1. V5Ni (Cmmm): r2SCAN-L calculated band gap 0.00 eV
2. hexagonal Ni₅Al(101̄0) slab (No. 189), 14.9 Å slab: PBEsol calculated band gap 0.00 eV
3. orthorhombic Sc₆Au₅Ag (No. 65): HSE06 calculated band gap 0.00 eV
4. cubic MgRhCuSn(110) slab (No. 216), 11.1 Å slab: HSE06 calculated band gap 0.00 eV
5. rhombohedral AuCrTe₂ (No. 166): r2SCAN+rVV10 calculated band gap 0.00 eV
6. tetragonal Pb₂SeTe (No. 141): HSE06 calculated band gap 0.84 eV [experiment: PbSe0.5Te0.5 (alloy, Fm-3m): band gap = 0.3 eV (300 K, optical gap)]
7. tetragonal Zn₅S₄Te(100) slab (No. 82), 17.4 Å slab: HISS calculated band gap 3.00 eV
8. scheelite-type barium tungstate (No. 88): rSCAN calculated band gap 5.12 eV
9. orthorhombic Hf₃ZrTi₂Ge₃ (No. 38): PBEsol+DMFT calculated band gap 0.00 eV
10. monoclinic Pb₃CdSSe₃(010) slab (No. 8), 4.2 Å slab: r²SCAN calculated band gap 2.14 eV
11. monoclinic HfZr₃S₆(010) slab (No. 12), 5.3 Å slab: r²SCAN calculated band gap 0.00 eV
12. monoclinic GaAlNSb(010) slab (No. 9), 3.7 Å slab: HSE06 calculated band gap 2.28 eV
13. LaGa2Al4 (Cmmm), (100) surface, 10.6 Å film: LDA calculated band gap 0.00 eV
14. tetragonal AgZn₂Ga (No. 123): HISS calculated band gap 0.00 eV
15. VHf₃NbC₅, (010) film, approximately 9 Å thick, indexed in the ordered unit cell, with W on the outermost Nb sites: HISS calculated band gap 0.00 eV
16. hexagonal Co₃NiCu₂(112̄0) slab (No. 187), 6.2 Å slab: HSE06 calculated band gap 0.00 eV
17. RbCuCl3 (I4/mmm), (100) surface, 13.6 Å film: HISS calculated band gap 0.54 eV
18. monoclinic Hf₂NiP (No. 11): HISS calculated band gap 0.00 eV
19. monoclinic TiTaO₄(010) slab (No. 13), 16.9 Å slab: HSE06 (remark: doubtful) calculated band gap 1.65 eV
20. monoclinic CoCu₂Al₄(010) slab (No. 8), 6.9 Å slab: HSE06 calculated band gap 0.00 eV
21. monoclinic MoInO₄ (No. 14): r²SCAN calculated band gap 0.00 eV
22. monoclinic Ge₂STe(110) slab (No. 11), 13.1 Å slab: PBEsol calculated band gap 0.61 eV
23. triclinic CsTiSeS₂(110) slab (No. 2), 3.4 Å slab: HSE06 (remark: doubtful: the k-mesh, or the interpolation on it, may be too coarse) calculated band gap 0.50 eV
24. MnAl₃, (100) film, ~9 Å thick, outermost Al replaced by In: HISS calculated band gap 0.00 eV